Simulation summary

Compound & Symmetry & Case & Method & Remark & Result & measured \\
\hline
LuScSi2O7 & C2/c & ordered, space group C2, 33% unlike pairs & WC & doubtful: it includes the strain energy of another functional's geometry & energy difference ΔE with respect to the C2 arrangement having 100% dissimilar-atom pairs 10.01 meV per atom & - \\
ZnInGaTe4 & C2 & - & PET-OMat-S (machine-learned potential) & - & shear modulus (VRH average) 16.14 GPa; Young's modulus E in the Hill approximation 40.38 GPa; polycrystalline Poisson's ratio ν (Hill average) 0.251; polycrystalline P-wave velocity 2.996 km s⁻¹; polycrystalline shear wave velocity 1.727 km s⁻¹; θ_D from elastic constants 177.4 K & - \\
rhombohedral graphite (C) & R-3m & -0.75% biaxial strain in the (0001) plane & GFN1-xTB (tight binding) & - & lowest zone-center optical phonon frequency (negative if imaginary) 754.5 cm-1 & - \\
HfS2 (hafnium disulfide) & Pa-3 & - & PET-MAD-S 1.6 (machine-learned potential) & - & volume per atom 20.6 Å³ per atom & - \\
CuO (cupric oxide) & P42/mmc & - & PET-OMat-S (machine-learned potential) & without LO-TO splitting & highest-frequency Γ mode without LO–TO splitting 518 cm-1 & CuO (monoclinic (tenorite), C2/c): highest zone-centre phonon 625 cm⁻¹ (powder, 300 K, Raman spectroscopy) \\
SrYCoO4 & Cmmm & ordered, space group Amm2, 67% unlike pairs & AM05 & doubtful: it includes the strain energy of another functional's geometry & energy relative to the I4mm ordering 15.79 meV per atom & - \\
SnHfO4 & P-421m & +3% strain along [110], no Poisson relaxation & r²SCAN & - & mean NN distance 2.082 angstrom; shortest center-to-vertex distance in the O coordination polyhedron 2.065 angstrom; longest O bond length in the first coordination shell 2.130 angstrom & - \\
Mo4S5SeTe2 & P3m1 & - & LDA & doubtful: it includes the strain energy of another functional's geometry & ΔE_f -0.79 eV/atom & - \\
Fe3CoB4 & Pm & - & GGA-PBEsol & - & ΔE_f -0.45 eV/atom & - \\
Ta3Nb3CN5 & P4mm & - & GGA-PBEsol & - & volume per atom 10.6 Å³ per atom & - \\
gamma-CuBr & F-43m & - & GLLB-SC & - & computed smallest valence-to-conduction band gap at the same k-point 2.096 eV & band gap 3.0 eV (zincblende, direct, approximate) \\
Cs4InVP4 & I222 & - & GGA-PBE & - & lowest zone-center optical phonon frequency (negative if imaginary) 29.67 cm-1 & - \\
Sc4AlN5 & R-3m & - & PET-MAD-S 1.6 (machine-learned potential) & - & B_0 210 GPa & - \\
Heusler ZrCo2Sn & Fm-3m & - & r²SCAN & - & θ_D from elastic constants 418.2 K & - \\
Zn3Sb2 & Pn-3m & at 3 GPa & GGA-PBEsol & doubtful & electronic density of states near the Fermi level (within about 0.2 eV) 0.256 states/eV per atom & - \\
Ru5Co & P-3m1 & - & GGA-PBE & - & lattice parameter a 2.706 angstrom; cell parameter along the c axis 25.29 angstrom; density ρ 11.69 g/cm³; mean NN distance 2.610 angstrom & - \\
InGaS2 & P-6m2 & - & PBE+D3(BJ) & doubtful & polycrystalline Poisson's ratio ν (Hill average) 0.254 & - \\
wurtzite BP & P63mc & at 7.5 GPa & r²SCAN & - & static ε_r 8.8 & BP (zincblende, F-43m) at ambient pressure: static permittivity 11 (300 K) \\
TiSnS3Se & P3m1 & - & HSE & - & computed smallest valence-to-conduction band gap at the same k-point 0.914 eV & - \\
NaInCl4 (sodium tetrachloroindate) & R-3m & at a pressure of 4.5 GPa & PET-MAD-S 1.6 (machine-learned potential) & - & volume per atom 21.6 Å³ per atom & - \\
TaNbO5 & Pm & - & GGA-PBE & - & ΔE_f -2.77 eV/atom & - \\
HfWO5 & Pm & - & LAK & doubtful: it includes the strain energy of another functional's geometry & ΔE_f -2.94 eV/atom & - \\
AlB3N3Sb & Pmm2 & - & revPBE+D3(BJ) & doubtful & electronic density of states near the Fermi level (within about 0.2 eV) 0.188 states/eV per atom & - \\
BiAlO3 & R32 & - & MACE-MPA-0+D3(BJ) (machine-learned potential) & - & volume per atom 12.2 Å³ per atom & - \\
Ti2SiGe & Pmmm & - & GGA-PBEsol & - & lattice parameter a 3.631 angstrom; lattice parameter b 3.771 angstrom; cell parameter along the c axis 4.346 angstrom; density ρ 5.481 g/cm³; mean NN distance 2.617 angstrom; shortest center-to-vertex distance in the Si coordination polyhedron 2.617 angstrom & - \\
Cd3HgZn2Te6 & P3m1 & at 4.5 GPa & GGA-PBEsol & - & m_h* (harmonic average over directions) 0.140 m₀ & - \\
wurtzite copper(I) chloride & P63mc & +1.6% strain along [1-100], no Poisson relaxation & GFN1-xTB (tight binding) & - & lowest zone-center optical phonon frequency (negative if imaginary) 52.18 cm-1 & - \\
AgBiSeTe & R3m & +2.4% (11-20) biaxial strain & GGA-PBE & - & m_h* (harmonic average over directions) 0.279 m₀ & - \\
PdSn4 & Ccce & uniaxial strain ∥ [001]: -1.5% & GGA-PBE & - & volume per atom 25.5 Å³ per atom & unstrained PdSn4 (Ccce): volume 23.55 Å³/atom (diffraction) \\
MoPtSe4 & P2/m & - & MACE-MPA-0 (machine-learned potential) & doubtful: it includes the strain energy of another functional's geometry & ΔE_f -0.28 eV/atom & - \\
AlB3As4 & P-43m & - & PET-OMAD-S (machine-learned potential) & - & volume per atom 15.9 Å³ per atom & - \\
Mo2HfCN2 & P3m1 & - & PET-OMAD-S (machine-learned potential) & without LO-TO splitting & highest-frequency Γ mode without LO–TO splitting 668 cm-1 & - \\